Calculated properties

| Compound | Space group | System | Theory | Remark | Result | lab value |
|---|---|---|---|---|---|---|
| CuBS2 | I-42d | - | HSE06 hybrid DFT | - | computed energy band gap 2.77 eV | band gap 3.61 eV (powder, UV-Vis diffuse reflectance) |
| Ga4PAsSb2 | Pmm2, #25 | - | DFT-LDA | - | arithmetic mean of the Voigt and Reuss shear moduli 40.32 GPa; aggregate Young's modulus Y (VRH) 100.7 GPa; ν (Hill average) 0.249; empirical-model Hv 6.088 GPa; isotropic aggregate V_P 4.730 km/s | - |
| Ti3Ag | Pm-3n, #223 | -3% (001) biaxial strain, out-of-plane dimension fixed | OFR2 | - | density of states N(E) averaged over approximately E_F ± 0.2 eV 1.073 states/eV per atom; energy relative to the unstrained structure 33.07 meV atom⁻¹; half-trace of the in-plane stress tensor (compression negative) -10.99 GPa | - |
| CaInSeS | R3m, #160 | - | HSE06 hybrid DFT | - | computed energy band gap 0.00 eV | - |
| Ti3MoIr2 | Cmmm, #65 | +1% (001) biaxial strain, out-of-plane dimension fixed | HISS | - | density of states N(E) averaged over approximately E_F ± 0.2 eV 0.112 states/eV per atom; energy relative to the unstrained structure 5.714 meV atom⁻¹; half-trace of the in-plane stress tensor (compression negative) 6.108 GPa | - |
| MgCuZn3O5 | Imm2 | - | HSE06 hybrid DFT | - | volume per atom 11.9 Å³ per atom | - |
| germanium disulphide-II | - | - | DD-PBE0 | - | computed lowest direct band-gap energy E_dir 3.960 eV | - |
| Pt3Ni3Ge2Si | P-62m, #189 | - | DFT (PBEsol) | - | computed energy band gap 0.00 eV | - |
| Co5Pt | Cmmm, #65 | - | r2SCAN+rVV10 | - | net spin moment 1.66 μB/atom | - |
| In3P2As | P63mc | - | GFN1-xTB (tight binding) | - | elastic tensor component C44 16.60 GPa; ν (Hill average) 0.348; empirical-model Hv 3.208 GPa; isotropic aggregate V_P 4.302 km/s; polycrystalline transverse sound velocity 2.078 km/s; Debye temperature from elastic constants 231.6 K | - |
| Ba2LaTaS6 | R-3 | - | DSH | - | computed lowest direct band-gap energy E_dir 2.308 eV | - |
| Mg3ZnO4 | Pm | - | HSE06 hybrid DFT | - | computed lowest direct band-gap energy E_dir 4.339 eV | - |
| RuPt3 | Pm-3m, #221 | - | DFT-LDA | - | density of states N(E) averaged over approximately E_F ± 0.2 eV 1.448 states/eV per atom; Fermi velocity averaged over the Fermi surface 3.481 10⁵ m/s | - |
| Cs2H2FCl3 | Fmm2, #42 | uniaxially strained by +1.2% along [100] | DFT (PBEsol) | - | computed energy band gap 4.90 eV | - |
| Au4CuSn3 | Pmm2, #25 | - | r2SCAN meta-GGA | without LO-TO splitting | highest Γ-point phonon frequency 176 cm-1 | - |
| PbLa2SnO6 | R3, #146 | - | DFT (PBEsol) | - | Debye temperature from elastic constants 289.2 K | - |